DFT results

formula	symmetry	method	remark	result	expt.
In3Al2As3Sb2	Imm2	PET-OMat-S (machine-learned potential)	-	isotropic shear modulus μ (Hill approximation) 25.39 GPa; Young's modulus (Voigt–Reuss–Hill average) 64.90 GPa; Hill-averaged Poisson ratio 0.278; empirically estimated Vickers hardness 3.834 GPa; polycrystalline longitudinal sound velocity 4.125 km/s; polycrystalline shear wave velocity 2.287 km/s	-
TaAg<sub>3</sub>SeTe<sub>3</sub>	#160	DFT-PBEsol	-	isotropic shear modulus μ (Hill approximation) 21.03 GPa; Young's modulus (Voigt–Reuss–Hill average) 56.09 GPa; C11 72.61 GPa; C12 30.45 GPa; C13 44.37 GPa	-
FeSi	Pm-3m	DFT-PBEsol	-	isotropic shear modulus μ (Hill approximation) 124.3 GPa; Young's modulus (Voigt–Reuss–Hill average) 321.8 GPa; energy difference ΔE with respect to the P213 phase 3.05 meV per atom; Hill-averaged Poisson ratio 0.294; polycrystalline longitudinal sound velocity 7.902 km/s; polycrystalline shear wave velocity 4.267 km/s	FeSi (P213): shear modulus 116.5 GPa (ultrasonic interferometry with synchrotron X-rays), Young's modulus 310 GPa
Fe2Ag3Ge	P63/mmc	SevenNet-l3i5 (machine-learned potential)	-	isotropic shear modulus μ (Hill approximation) 15.15 GPa; Young's modulus (Voigt–Reuss–Hill average) 42.38 GPa; C11 81.26 GPa; C12 67.99 GPa; C13 49.20 GPa; C33 138.5 GPa	-
SnZn<sub>2</sub>SiAs<sub>4</sub>	#40	SevenNet-0 (machine-learned potential)	-	isotropic shear modulus μ (Hill approximation) 13.95 GPa; Young's modulus (Voigt–Reuss–Hill average) 38.41 GPa; Hill-averaged Poisson ratio 0.377; polycrystalline longitudinal sound velocity 3.800 km/s; polycrystalline shear wave velocity 1.689 km/s; Debye characteristic temperature from elastic data 195.3 K	-
VMg<sub>2</sub>PN<sub>4</sub>	#42	MACE-MPA-0 (machine-learned potential)	-	isotropic shear modulus μ (Hill approximation) 63.35 GPa; Young's modulus (Voigt–Reuss–Hill average) 165.8 GPa; maximum zone-centre vibrational frequency of the computational cell 737.4 1/cm; Hill-averaged Poisson ratio 0.309; polycrystalline longitudinal sound velocity 8.250 km/s; polycrystalline shear wave velocity 4.338 km/s	-
Ga4AsBi3	P-43m	PET-MAD-S 1.6 (machine-learned potential)	-	isotropic shear modulus μ (Hill approximation) 26.77 GPa; Young's modulus (Voigt–Reuss–Hill average) 67.38 GPa; C11 70.62 GPa; C12 34.46 GPa; C44 34.82 GPa; Hill-averaged Poisson ratio 0.259	-
FeSn2TaO8	Immm	DFT-PBEsol	not the ground state	isotropic shear modulus μ (Hill approximation) 88.52 GPa; Young's modulus (Voigt–Reuss–Hill average) 231.2 GPa; highest spin magnetic moment among all atomic sites 3.903 Bohr magnetons; Hill-averaged Poisson ratio 0.306; polycrystalline longitudinal sound velocity 6.654 km/s; polycrystalline shear wave velocity 3.520 km/s	-